Simulation summary

1. CaAg4Cd2Sn (R-3m, no. 166): DFT (LDA) E_f -0.1 eV/atom
2. Hf3Cr3CN5 (P3m1, no. 156): DFT-PBE E_f -1.0 eV/atom
3. β-trisilicon tetranitride, started as P63: PBE+D3(BJ) (remark: doubtful: it includes the strain energy of another functional's geometry) E_f -1.2 eV/atom [measured: formation enthalpy = -828 kJ/mol (powder, 298.15 K, fluorine combustion calorimetry)]
4. HAlS2 (Pnma, no. 62): MS2 (remark: doubtful: it includes the strain energy of another functional's geometry) E_f -0.8 eV/atom
5. NaAgLu2O4 (I-4m2, no. 119): RPBE (remark: doubtful: it includes the strain energy of another functional's geometry) E_f -2.2 eV/atom
6. Sr2AlBiO6 (P4/mmm, no. 123): DFT-PBEsol E_f -2.3 eV/atom
7. RuCoNiSi6 (Imm2, no. 44): DFT-PBEsol E_f -0.5 eV/atom
8. TiSiC2 (P63mc, no. 186): SevenNet-0 (machine-learned potential) E_f -0.2 eV/atom
9. Ca4ZrCr3O12 (Cmmm, no. 65): PBE+U E_f -2.8 eV/atom
10. PtIrNi2Si4 (Pm, no. 6): DFT-r2SCAN (remark: doubtful: it includes the strain energy of another functional's geometry) E_f -0.6 eV/atom
11. PdCoSi2 (P21/m, no. 11): DFT-PBE E_f -0.5 eV/atom
12. platinum monogermanide (F-43m, no. 216): DFT-PBEsol E_f -0.1 eV/atom [measured: PtGe (Pnma): formation enthalpy = -91 kJ/mol (by direct synthesis calorimetry)]
13. AlAgO3 (Pm-3m, no. 221): WC E_f 0.0 eV/atom
14. titania (P63/mmc, no. 194): DFT-PBEsol (remark: doubtful) E_f -3.0 eV/atom [measured: TiO2 (phase not stated): formation enthalpy = -944.7 kJ/mol, or -3.264 eV/atom (298 K)]
15. AgZn2InSe4 (Cm): WC (remark: doubtful: it includes the strain energy of another functional's geometry) E_f -0.4 eV/atom
16. Fe2SeTe (P-6m2): DFT-PBE E_f 0.0 eV/atom
17. Cd2SnO4 (Fd-3m): DFT-PBEsol (remark: doubtful: it includes the strain energy of another functional's geometry) E_f -1.3 eV/atom
18. HfW2CN2 (P3m1, no. 156): SevenNet-0 (machine-learned potential) (remark: doubtful: it relaxed to a cell whose proportions differ from the given one's by over 8%) E_f -0.4 eV/atom
19. chalcopyrite LISe: SCAN (remark: doubtful: it includes the strain energy of another functional's geometry) E_f -1.0 eV/atom
20. antiperovskite Cr3GaN (Pm-3m): DFT-PBEsol E_f -0.4 eV/atom
21. Ga3Al3P4As2 (Pmm2): DFT-r2SCAN (remark: doubtful: it includes the strain energy of another functional's geometry) E_f -0.6 eV/atom
22. CuGaS2 (Ama2): SevenNet-0+D3(BJ) (machine-learned potential) E_f -0.6 eV/atom
23. PbMg4Se5 (Imm2, no. 44): MACE-MPA-0 (machine-learned potential) E_f -1.1 eV/atom
24. NbRu2IrO8 (Imm2, no. 44): r²SCAN+D3(BJ)-ATM E_f -1.6 eV/atom